Calculated properties

LaAgIn5 [P4/mmm] by PBEsol (remark: without LO-TO splitting) -> highest Γ-point phonon frequency 158 1/cm
HgO [P3₂21], +1.5% biaxial strain in the (10-10) plane, other dimensions held by r²SCAN+D3(BJ) (remark: doubtful) -> directionally averaged hole effective mass (harmonic mean) 1.658 m_e
BeCu₃Te₄ [P4̄3m] by AM05 -> mean atomic volume 23.8 Å³ per atom
Zr₃PtPdNiAl₃ [P6̄] by HSE06 -> DOS within ~0.4 eV of E_F 0.292 states/eV per atom
Ir3PtPd3Al [C2/c] by BEEF-vdW (remark: doubtful: it includes the strain energy of another functional's geometry) -> formation energy -0.10 eV per atom
Bi₂SbTe₃ [P3̄m1] by PET-OMat-S+D3(BJ) (machine-learned potential) -> formation energy -0.18 eV per atom
InAl₂As₃ [Cc] by HSE06 -> a 7.111 Å, b-axis length 12.33 Å, cell length c 7.107 Å, volumetric mass density 4.445 g/cm³, mean NN distance 2.480 Å, conventional unit-cell parameter β 109.3 degrees
SnZn₆S₇ [R3m] by r²SCAN -> mean atomic volume 21.0 Å³ per atom
KH₂PO₃S [Cm], +3% biaxial strain in the (001) plane by PBEsol -> mean atomic volume 14.8 Å³ per atom [observed: unstrained KH2PO3S (Cm): volume = 14.40 Å³/atom (293 K, diffraction)]
Hf₃Zr₃RuBi₂ [P6̄2m] by TPSS -> DOS within ~0.2 eV of E_F 0.946 states/eV per atom
Mg₂Sc₂Pt₃ [R3̄m] by HSE06 -> calculated E_g 0.00 eV
Co₄Ag₃Al [Cm] by r²SCAN -> 589 nm reflectivity 64.09 %, real part of the complex refractive index at 589 nm 2.208, k (589 nm) 3.782, real part of the complex refractive index at 193 nm 1.253, k (193 nm) 1.772
Tl₅Br₄I [C2/m], +1.5% biaxial strain in the (001) plane by r²SCAN -> mean atomic volume 38.8 Å³ per atom
Ag₂VPO₆ [C2/m], +2% biaxial strain in the (100) plane, other dimensions held by HSE06 -> mean NN distance 1.713 Å, shortest V–neighbor distance in the first coordination shell 1.605 Å, longest V–X distance (X = first-shell neighbor) 1.675 Å
ZrMoSi₄C₆ [Pmm2] by HSE06 -> calculated E_g 0.00 eV
Sc₃YN₂ [P6₃/mmc], at 2 GPa by r²SCAN -> mean atomic volume 16.6 Å³ per atom